Simulation summary

* Ta₂Co₂AlSb [No. 122]: GGA-PBEsol theoretical widest gap near the Fermi level 0.904 eV, theoretical gap between filled and empty levels 0.904 eV
* titanium disulphide [No. 141], substitutional Sn on the Ti site, 1 out of 8: r2SCAN+D3(BJ)+SOC substitution energy 3.57 eV
* Sc₃VRu₄ [No. 123], substitutional Mg on the Sc site (14-fold site), 1 out of 12: r2SCAN+SOC substitution energy 1.36 eV
* MoReS₃Te [No. 31], two-dimensional crystal, 4-layer-thick film: HSE06+D3(BJ) theoretical band gap 0.00 eV
* silver metasilicate [No. 59]: HSE06 hybrid DFT theoretical band gap 1.19 eV
* WCo [R-3m], (11-20) surface, 4.0 Å film: GGA-PBEsol net magnetic moment 0.29 μB/atom
* Al₄N₂PAs [No. 156], (112̄0) slab, 8.8 Å thick layer: r2SCAN meta-GGA electron affinity 3.56 eV
* HgAl₃GaSb₄Te [No. 6]: GGA-PBEsol mean electron effective mass 0.04 m_e
* Al₂MoO₆ [No. 136]: HSE06 hybrid DFT theoretical band gap 2.32 eV
* Co₄PtNi₄ [No. 139], neutral Co vacancy, 27-atom supercell: BEEF-vdW density of states within about 0.4 eV of the Fermi level 1.137 states/eV per atom, spin polarisation near the Fermi level -64.04 %, net spin moment of the cell 27.29 μB, largest spin moment on one atom 1.811 μB
* SnSiGe₂ [No. 164], (101̄0) slab, H-terminated 14.3 Å slab: r2SCAN meta-GGA distance between the film's outermost nuclei other than H 13.31 Å, shortest distance between two atoms other than H 2.334 Å
* Rb2NaInF6 [Fm-3m], neutral F interstitial, 30-atom cell, from the pure elements: HSE06 hybrid DFT (remark: doubtful: it includes the strain energy of another functional's geometry) formation energy 0.99 eV
* LaRu₂GeSi [No. 107]: HSE12 theoretical band gap 0.00 eV
* trigonal GST147, substitutional Nb on the Sb site (site 2 of 2), 1 out of 16: PBE0 theoretical widest gap near the Fermi level 0.811 eV, net spin moment of the cell 2 μB, largest spin moment on one atom 1.571 μB; vs experiment: GeSb4Te7 (amorphous): optical gap 0.5 eV (film, optical transmission)
* BaScAu [No. 129], (100) slab, 12.0 Å thick layer: r2SCAN meta-GGA density of states within about 0.2 eV of the Fermi level 1.345 states/eV per atom
* Sc₃RuPt₂ [No. 123]: GGA-PBEsol formation energy -1.04 eV/atom
* LiFeHf2O6 [R3]: TASK largest spin moment on one atom 4.264 μB
* Zr5Ti3O4 [Cm]: TM (remark: doubtful: it includes the strain energy of another functional's geometry) formation energy -1.83 eV/atom
* GaAl₂N₃ [No. 12], substitutional P on the N site (site 1 of 4), 1 out of 18: GGA-PBEsol substitution energy 4.96 eV
* MoPt₂Ag [No. 123]: HSE06 hybrid DFT theoretical band gap 0.00 eV
* Ru₂AuAl₃, (110)-oriented film, roughly 11 angstroms thick, using the ordered phase's crystallographic axes, outermost aluminum atoms replaced by magnesium: optPBE-vdW density of states within about 0.2 eV of the Fermi level 0.739 states/eV per atom
* alpha-iron disilicide, (110) slab, 7.6 Å thick layer: r2SCAN meta-GGA density of states within about 0.2 eV of the Fermi level 0.554 states/eV per atom
* HoFe2B2 [I4/mmm], (100) surface, 3.6 Å film: PBEsol+DMFT largest lasting moment of a d shell in the paramagnet 1.487 μB, largest instantaneous moment of a d shell 2.179 μB, mass enhancement of the quasiparticles 3.358
* scheelite-type zirconium(IV) silicate, substitutional Zn on the Si site, 1 out of 8: DD-RSH-CAM theoretical widest gap near the Fermi level 4.772 eV, net spin moment of the cell 2 μB, largest spin moment on one atom 0.428 μB; vs experiment: undoped ZrSiO4 (I41/amd): band gap 7.1 eV (estimate from synchrotron-excited luminescence spectra)